Calculated properties

compound	space group	case	theory	remark	result	lab value
InGaAsSb	Pmm2, orthorhombic	-1.5% (001) biaxial strain	PBEsol	-	energy relative to the unstrained cell 3.298 meV/atom; mean in-plane stress, positive in tension -1.230 GPa	-
NbSbO5	Cc, monoclinic	-2.4% (001) biaxial strain	WC	-	theoretical band gap 2.22 eV	-
SnGe7	P3m1, trigonal	+3% (0001) biaxial strain	PBEsol	doubtful	energy relative to the unstrained cell 17.82 meV/atom	-
Cd2SeTe	P3m1, trigonal	-0.8% (0001) biaxial strain	HSE06	-	theoretical smallest direct gap 1.127 eV	-
SnWO5	Pm	-	PBEsol	-	mean distance from the W site to its 6 nearest neighbours 1.911 Å	-
Co3SeSn2O	R3m	-	RPBE	-	magnetic moment 0.14 μB per atom	-
InAlSb2	Pmm2, orthorhombic	-	PBEsol	-	theoretical band gap 0.00 eV	-
rhombohedral BaTiO3	R3m, rhombohedral	+2% (0001) biaxial strain	PBE	without LO-TO splitting	highest zone-center phonon 543 cm⁻¹	unstrained BaTiO3 (R3m): highest zone-centre phonon = 522 cm⁻¹ (single crystal, Raman scattering)
Ge3Si13	Pm, monoclinic	+1.5% (001) biaxial strain	Tersoff (force field)	-	volume 21.0 Å³ per atom	-
zincblende InAs	-	-	PBEsol	-	lattice constant a 6.092 Å; density 5.575 g/cm³; mean distance to the nearest neighbour 2.638 Å; shortest distance from In to its first shell of neighbours 2.638 Å; longest distance from In to its first shell of neighbours 2.638 Å	a = 6.058 Å (cubic), density = 5.667 g/cm³ (zincblende)
NbW2Mo3	Cmm2, orthorhombic	+3% (010) biaxial strain	PBE	-	volume 16.8 Å³ per atom	-
HfO2	Pbca, orthorhombic	-	SevenNet-0 (machine-learned potential)	-	volume 11.7 Å³ per atom	volume = 11.04 Å³/atom (diffraction)